Calculated properties

In the lab, BaZrO3 (Pm-3m) shows a volume of 14.73 Å³/atom (diffraction). r2SCAN predicts that BaZrO3 in I4/mcm has a volume of 14.9 Å³ per atom.

PET-OMat-S+D3(BJ) (machine-learned potential) gives K₄MgNi₃F₁₂ in Im-3m, cubic (remark: not the ground state) a bulk modulus of 78 GPa.

r2SCAN+rVV10 predicts that a sheet of WMoTe4 in Cm (1 layer) has a mean distance to the nearest neighbour of 2.720 Å, a height between the outermost atoms of 3.597 Å, a lattice constant a of 3.539 Å and a lattice constant b of 6.131 Å.

revPBE predicts that a K₂S₃(100) slab in Cmc2₁, orthorhombic (14.3-Å-thick slab) has a calculated band gap of 1.37 eV.